Calculated properties

DFT (PBE) run on ordered SnS1.8Se0.2, isolated sheet finished: directionally averaged hole effective mass (harmonic mean) = 0.433 m_0
r2SCAN+D3(BJ) run on MoSeS (P-3m1, No. 164), (0001) in-plane biaxial strain of -0.8% finished: directionally averaged hole effective mass (harmonic mean) = 0.829 m_0, strain energy = 2.172 meV per atom, mean in-plane stress σ∥ (positive = tensile) = -2.125 GPa
revPBE+D3(BJ) run on Cs4ZnPAs (R3m, No. 160) finished: directionally averaged hole effective mass (harmonic mean) = 1.285 m_0
GLLB-SC run on W3S5Se, sheet, +1.5% uniaxial strain along a shortest lattice vector (remark: doubtful) finished: directionally averaged hole effective mass (harmonic mean) = 1.997 m_0
rev-vdW-DF2 run on ordered W0.25Mo0.75Te2 (Imm2, No. 44) (remark: doubtful) finished: directionally averaged hole effective mass (harmonic mean) = 1.506 m_0
rSCAN run on Zr3GeO8 (Pmmm, No. 47) finished: directionally averaged hole effective mass (harmonic mean) = 1.048 m_0
MS2 run on ordered In0.5Al0.5P (P-4m2, No. 115) finished: directionally averaged hole effective mass (harmonic mean) = 0.305 m_0
DFT (PBE) run on KScZn2F8 (Cm) finished: directionally averaged hole effective mass (harmonic mean) = 5.942 m_0
DFT (r2SCAN) run on fluorite TiO2 (Fm-3m, No. 225) finished: directionally averaged hole effective mass (harmonic mean) = 0.571 m_0, shear modulus (VRH average) = 95.42 GPa, VRH-averaged elastic modulus E = 256.6 GPa, elastic tensor component C11 = 652.3 GPa, elastic tensor component C12 = 86.19 GPa [experiment: TiO2 (anatase, I41/amd): hole mass = 0.8 m_e (298 K); TiO2 (phase not stated): shear modulus = 112 GPa (298 K, isotropic average from single-crystal elastic constants), Young's modulus = 283 GPa (298 K, isotropic average from single-crystal elastic constants)]
LAK run on ThTi2O6 (C2/m, No. 12), uniaxial [001] strain of +2% finished: directionally averaged hole effective mass (harmonic mean) = 1.415 m_0
DFT-LDA run on CdSnO2 (P4mm, No. 99) finished: directionally averaged hole effective mass (harmonic mean) = 0.841 m_0
DFT (r2SCAN) run on BaCaTi2O6 (P4/mmm, No. 123), (110) in-plane biaxial strain of +3% (remark: doubtful) finished: directionally averaged hole effective mass (harmonic mean) = 1.227 m_0
DFT-LDA run on ordered GeS0.25Se0.75 (Pm, No. 6), uniaxial [001] strain of -1% (remark: doubtful) finished: directionally averaged hole effective mass (harmonic mean) = 0.444 m_0
GLLB-SC run on ordered GeS0.5Se0.5 (P21/m, No. 11), -2.4% axial strain along [100] at fixed cross-section (remark: doubtful) finished: directionally averaged hole effective mass (harmonic mean) = 0.430 m_0
PBE+D3(BJ) run on SnPtS4 (P3m1), +1.6% biaxial strain in the (0001) plane (remark: doubtful) finished: directionally averaged hole effective mass (harmonic mean) = 1.136 m_0
DFT (r2SCAN) run on Ba2SrTi3O9 (Pm, No. 6), (001) in-plane biaxial strain of +1.2% (remark: doubtful) finished: directionally averaged hole effective mass (harmonic mean) = 1.235 m_0
DFT (PBEsol) run on Y2TaNbO8 (Immm, No. 71) finished: directionally averaged hole effective mass (harmonic mean) = 2.270 m_0
DFT (PBEsol) run on NaLi7O4 (Cm) (remark: doubtful) finished: directionally averaged hole effective mass (harmonic mean) = 3.128 m_0
AM05 run on ordered WS1.25Se0.75 (P3m1, No. 156), (0001) biaxial strain, ε∥ = -3%, ε⊥ = 0 finished: directionally averaged hole effective mass (harmonic mean) = 1.081 m_0
DFT (PBE) run on YScTa2O8 (I-4, No. 82) finished: directionally averaged hole effective mass (harmonic mean) = 1.964 m_0
SCAN run on ordered Ge0.25Si0.75O2 (C2, No. 5), (001) in-plane biaxial strain of -2.4% finished: directionally averaged hole effective mass (harmonic mean) = 2.393 m_0
DFT (PBEsol) run on Ba7CaSn8O24 (Pm-3m, No. 221) finished: directionally averaged hole effective mass (harmonic mean) = 0.973 m_0
DFT (PBE) run on SiO2 (P6422), +1.5% biaxial strain in the (0001) plane (remark: doubtful) finished: directionally averaged hole effective mass (harmonic mean) = 2.520 m_0
rev-vdW-DF2 run on Al2PAs (Pmn21) (remark: doubtful) finished: directionally averaged hole effective mass (harmonic mean) = 0.455 m_0
RPBE+U run on Ca3VO4 (Pm-3m, No. 221) finished: directionally averaged hole effective mass (harmonic mean) = 3.266 m_0, maximum site-projected spin moment = 2.689 μ_B
rev-vdW-DF2 run on Ge4S2SeTe (Pm), -1% biaxial strain in the (001) plane finished: directionally averaged hole effective mass (harmonic mean) = 0.538 m_0, strain energy = 1.365 meV per atom, mean in-plane stress σ∥ (positive = tensile) = -0.922 GPa
DFT-LDA run on LiOH (P4/nmm), +2% biaxial strain in the (001) plane finished: directionally averaged hole effective mass (harmonic mean) = 1.691 m_0, strain energy = 1.550 meV per atom, mean in-plane stress σ∥ (positive = tensile) = 1.569 GPa
DFT (PBE) run on BaPbHf2O6 (Pmm2), +2.4% uniaxial strain along [001], other dimensions held (remark: doubtful) finished: directionally averaged hole effective mass (harmonic mean) = 1.803 m_0
DFT (PBE) run on orthorhombic CsPbBr3, +2% axial strain along [100] at fixed cross-section finished: directionally averaged hole effective mass (harmonic mean) = 1.638 m_0 [experiment: unstrained CsPbBr3 (Pnma): hole mass = 0.24 m_e (single crystal, angle-resolved photoelectron spectroscopy)]
PBEsol+D3 run on ordered Mg0.5Zn0.5Cl2 (C2/m, No. 12), (100) in-plane biaxial strain of +0.8% (remark: doubtful) finished: directionally averaged hole effective mass (harmonic mean) = 1.024 m_0
DFT (PBEsol) run on Y2HfTiO7 (Cm, No. 8), (010) biaxial strain, ε∥ = -3%, ε⊥ = 0 finished: directionally averaged hole effective mass (harmonic mean) = 1.456 m_0
SCAN run on InGaAsP (Cm, No. 8), (010) biaxial strain, ε∥ = -3%, ε⊥ = 0 finished: directionally averaged hole effective mass (harmonic mean) = 0.156 m_0